Computed values

When Ag2 Al1 Hg1 Sc4 (space group R-3m) is calculated with DFT-HSE06, the average DOS within approximately ±0.2 eV of the Fermi level is 0.490 states/eV per atom, the polycrystalline Poisson's ratio ν (Hill average) is 0.315, the longitudinal sound velocity v_l (polycrystalline) is 4.577 km s⁻¹, the v_t (polycrystal) is 2.380 km s⁻¹ and the θ_D^el is 289.9 K.
When Hf1 Ni2 Si2 (space group I4/mmm) (+1% axial strain in the [110] direction) is calculated with TPSS, the calculated bandgap is 0.00 eV.
When TaNb2N3 (space group Immm) (at 1.5 GPa) is calculated with DFT-r2SCAN, the lattice parameter along the a axis is 3.107 Å, the b is 4.395 Å, the length of lattice vector c is 9.408 Å, the crystal density is 10.57 g cm⁻³, the average nearest-neighbor distance is 2.171 Å and the minimum first-shell distance around N is 2.140 Å.
We ran DFT-PBEsol on Mg1 Mo1 N2 (space group P6_3/mmc) and found that its atomic volume is 9.5 Å^3/atom. When it is measured, the volume is 9.68 Å³/atom (298 K, diffraction).
When Cr1 Cu3 (space group I4/mmm) (fixed CrAu3 cell) is calculated with DFT-PBEsol, the average nearest-neighbor distance is 2.832 Å and the mean distance between the copper site and the 12 closest atoms is 2.847 Å.
When Nb4ZnC2As (space group P-6m2) (-1.5% biaxial strain in the (0001) plane) is calculated with DFT-PBEsol, the average DOS within approximately ±0.2 eV of the Fermi level is 0.376 states/eV per atom, the strain energy E_s is 6.836 meV per atom and the average in-plane normal stress (+ tensile, − compressive) is -4.699 GPa.
When chalcopyrite CuAlSe2 (space group I-42d) is calculated with optB86b-vdW+U, the electron band mass is 0.14 m_e.
We ran DFT-PBEsol on Au6 Pd1 (space group R-3m) and found that its E_f is -0.02 eV per atom.
When Ga1 Pd5 Sn1 (space group P4/mmm) is calculated with PET-OMAD-S (machine-learned potential), the lowest optical phonon frequency at Γ (imaginary shown as negative) is 90.75 cm^-1.
We ran HLE17 on In1 N4 Sc1 Y2 (space group I-4m2) and found that its median optical transition energy is 4.811 eV.
When cubic perovskite BaNbO3 (space group Pm-3m) is calculated with rMS-RPBEl, the average DOS within approximately ±0.2 eV of the Fermi level is 0.255 states/eV per atom.
When Ba1 Mn1 Sb2 (space group P4/nmm) is calculated with PBEsol+DMFT, the largest paramagnetic-state d-shell local moment at long times is 4.704 Bohr magnetons and the max. instantaneous d moment is 4.737 Bohr magnetons.
We ran DFT-PBEsol on ordered Zn0.5Mg0.5Se (space group Pmc2_1) and found that its bulk elastic modulus is 56 GPa.
We ran r²SCAN+rVV10 on Kr (space group P6_3/mmc) (at 8 GPa) and found that its calculated bandgap is 8.68 eV. In the lab, Kr (solid) at ambient pressure shows a band gap of 11.6 eV (ionization to conduction band bottom).
When Ga5AlP3As3 (space group P3m1) is calculated with DFT-r2SCAN, the hole effective mass (harmonic mean over directions) is 0.213 m_e.
We ran DFT-HSE06 on Li3LaSb2 (space group P-3m1) and found that its calculated bandgap is 0.35 eV.
We ran DFT-HSE06 on MgC2 (space group P42/mnm) (-1.5% biaxial strain in the (100) plane) and found that its calculated minimum direct band gap is 3.890 eV, its strain energy E_s is 1.496 meV per atom and its average in-plane normal stress (+ tensile, − compressive) is -1.199 GPa.
We ran PET-OMat-S (machine-learned potential) on Co1 Mn1 (space group Cmmm) (remark: not the ground state) and found that its VRH shear modulus G is 102.3 GPa, its VRH-averaged elastic modulus E is 242.9 GPa, its polycrystalline Poisson's ratio ν (Hill average) is 0.187, its longitudinal sound velocity v_l (polycrystalline) is 5.521 km s⁻¹, its v_t (polycrystal) is 3.426 km s⁻¹ and its θ_D^el is 508.0 K.
We ran B3PW91 on La1 O1 S1 (space group Cmce) and found that its calculated bandgap is 2.96 eV. Measurements on it find a band gap of 2.56 eV (powder, diffuse reflectance).
We ran DFT-r2SCAN on As3 Hg2 Sr2 (space group C2/m) and found that its E_f is -0.77 eV per atom.
When LaNi7O12 (space group Im-3) (at 3 GPa) is calculated with DFT-r2SCAN, the lattice parameter along the a axis is 7.177 Å, the crystal density is 6.663 g cm⁻³, the average nearest-neighbor distance is 1.905 Å, the minimum first-shell distance around La is 2.589 Å, the maximum distance from La to its first-shell neighbors is 2.589 Å and the change in cell volume is -1.331 %.
When Hg1 I4 Nb1 (space group C2/m) is calculated with rev-vdW-DF2, the E_f is -0.61 eV per atom.
When C5H8NO3PS (space group P2_1/c) (at 3 GPa) is calculated with rVV10 (remark: doubtful), the electron band mass is 6.30 m_e.
When B6 Bi1 P3 Sb2 (space group P3m1) is calculated with GAM, the atomic volume is 15.1 Å^3/atom.
When Si2GeO6 (space group C222) is calculated with DFT-PBEsol, the E_f is -2.46 eV per atom.
When Sn1 Ti3 (space group Pm-3m) is calculated with MACE-MPA-0 (machine-learned potential), the atomic volume is 18.0 Å^3/atom.
We ran DFT-HSE06 on Br2 Fe1 I2 Li1 (space group C2) (biaxially strained by -0.75% in the (001) plane) and found that its lattice parameter along the a axis is 9.063 Å, its b is 11.12 Å, its length of lattice vector c is 6.392 Å, its crystal density is 3.379 g cm⁻³, its average nearest-neighbor distance is 2.454 Å and its minimum first-shell distance around I is 2.550 Å.
We ran PET-MAD-S 1.6 (machine-learned potential) on Bi1 O2 (space group C2/c) ((001) biaxial strain, ε_∥ = +3%, ε_⊥ = 0) and found that its strain energy E_s is 15.92 meV per atom and its average in-plane normal stress (+ tensile, − compressive) is 5.444 GPa.
When In6WO12 (space group R-3) (+1.5% biaxial strain in the (11-20) plane) is calculated with PET-MAD-S 1.6 (machine-learned potential), the atomic volume is 12.5 Å^3/atom. Measurements on unstrained In6WO12 (R-3) find a volume of 12.19 Å³/atom (diffraction).
We ran rev-vdW-DF2 on Ba2 Nb1 O6 Tl1 (space group C2/m) (remark: doubtful: it includes the strain energy of another functional's geometry) and found that its E_f is -2.53 eV per atom.
We ran PET-MAD-S 1.6 (machine-learned potential) on C6 Ge1 Si5 (space group P3m1) and found that its E_f is 0.45 eV per atom.
When Cu2 Sn1 Zr1 (space group P6_3/mmc) ((0001) biaxial strain, ε_∥ = -3.6%, ε_⊥ = 0) is calculated with PET-OMat-S (machine-learned potential), the strain energy E_s is 45.71 meV per atom and the average in-plane normal stress (+ tensile, − compressive) is -12.98 GPa.